Task: estimate the PBE result for cubic Pt3Au (space group Pm-3m, No. 221).
Answer: DOS within ~0.4 eV of E_F 1.103 states/eV per atom

Task: estimate the PBEsol result for a thin (010)-oriented layer of MgAl5 (about 7 Å thick ({110} on the underlying cubic axes)).
Answer: cell parameter a 4.982 Å, b-axis lattice constant 14.08 Å, average nearest-neighbor distance ⟨d_NN⟩ 2.790 Å and thickness t measured between outermost atomic centres 6.157 Å

Q: What does rev-vdW-DF2 give for a free-standing 2D crystal of orthorhombic PdS2 (space group Pbca, No. 61) (4 layers)?
A: The electron affinity is 4.9 eV.

Q: What does r2SCAN give for orthorhombic CdHgSe2 (space group Pmn21, No. 31)?
A: The cell parameter a is 4.365 Å, the b-axis lattice constant is 8.715 Å and the c-axis length is 6.159 Å.

Q: What does PBE+D3(BJ) give for LaLuO3 (space group Pnma)?
A: The calculated direct band gap is 4.144 eV.
In experiments on it, the optical gap is 5.6 eV (perovskite).

Task: estimate the HSE06@PBE result for the (110) surface of Ba3ZnP2S (space group P4/mmm) (6.6 Å film).
Answer: calculated direct band gap 1.498 eV

Q: What does LDA give for Si(001) (9.6 Å film, hydrogen-capped)?
A: The excess energy per unit surface area vs. the bulk and free H2 molecules is 0.353 J m⁻².

Task: estimate the MACE-MPA-0 (machine-learned potential) result for a Nb dopant on a W site (site 2 of 2) in tetragonal TaW3Si8 (space group P4/mmm, No. 123) (1 in 6).
Answer: substitutional energy -0.4 eV

Q: What does PBEsol give for trigonal Zr2NbC2N(10-10) (space group P-3m1, No. 164) (8.4 Å film)?
A: The calculated E_gap is 0.0 eV.

Q: What does LDA give for rutile VO2(100) (4.6 Å film) (remark: doubtful: it includes the strain energy of another functional's geometry)?
A: The surface energy γ is 1.2 J m⁻².

Q: What does r2SCAN+SOC give for PtTe2 (space group P-3m1)?
A: The DOS within ~0.2 eV of E_F is 0.399 states/eV per atom.

Task: estimate the PBEsol result for Ta substituting for Zr in Zr2Rh4AlPb (space group R-3m) (1 in 8).
Answer: cell parameter a 4.467 Å, c-axis length 22.82 Å, ⟨d⟩ from the doped site to its 7 NNs 2.635 Å and relative change in mean atomic volume -0.350 %

Q: What does PBEsol give for hexagonal Ge3Si3N8 (space group P-6, No. 174) (remark: doubtful)?
A: The enthalpy of formation is -0.6 eV atom⁻¹.

Q: What does r2SCAN give for a thin (001)-oriented layer of TiNiSi2 (about 10 Å thick (on the ordered crystal's own axes))?
A: The WF is 3.6 eV.

Task: estimate the PBEsol result for a Cl dopant on a N site in tetragonal Zr3CN2 (space group I4/mmm, No. 139) (1 in 10).
Answer: cell parameter a 3.279 Å, c-axis length 13.96 Å, ⟨d⟩ from the doped site to its 6 NNs 2.535 Å and relative change in mean atomic volume 3.121 %

Q: What does vdW-DF-C09 give for rhombohedral InGaNSb (space group R3m, No. 160)?
A: The calculated E_gap is 0.0 eV.

Q: What does revPBE give for the (11-20) surface of CaGa2 (space group P63/mmc) (9.0 Å film) (remark: doubtful: it includes the strain energy of another functional's geometry)?
A: The surface energy γ is 0.9 J m⁻².

Q: What does MACE-MPA-0 (machine-learned potential) give for monoclinic Nb3Ni8 (space group C2/m, No. 12)?
A: The G_VRH is 92.97 GPa, the Young's modulus E in the Hill approximation is 243.5 GPa and the highest Gamma-point phonon wavenumber of the calculated cell is 238.1 cm-1.

Task: estimate the PBE result for a thin (110)-oriented layer of CdSe (about 8 Å thick, with Te for the outermost Se).
Answer: DOS within ~0.2 eV of E_F 0.297 states/eV per atom

Q: What does revPBE+D3(BJ) give for a free-standing 2D crystal of rhombohedral BiInSe3 (space group R3m, No. 160) (1 layer) (remark: doubtful)?
A: The electron affinity is 4.4 eV.

Q: What does PBEsol give for tetragonal Si2GeC (space group P-4m2, No. 115)?
A: The bulk elastic modulus is 123 GPa.

Task: estimate the PBE result for alpha-Sn (space group Fd-3m) (remark: doubtful).
Answer: DOS within ~0.2 eV of E_F 0.048 states/eV per atom

Task: estimate the vdW-DF-C09 result for monoclinic Zr2SSe2Te (space group Pm, No. 6) (remark: doubtful: it includes the strain energy of another functional's geometry).
Answer: enthalpy of formation -1.4 eV atom⁻¹

Q: What does PBE0@PBE give for monoclinic ZrO2?
A: The calculated direct band gap is 6.369 eV.
Experiment gives it a smallest direct gap of 5.3 eV (monoclinic, electron energy loss spectroscopy).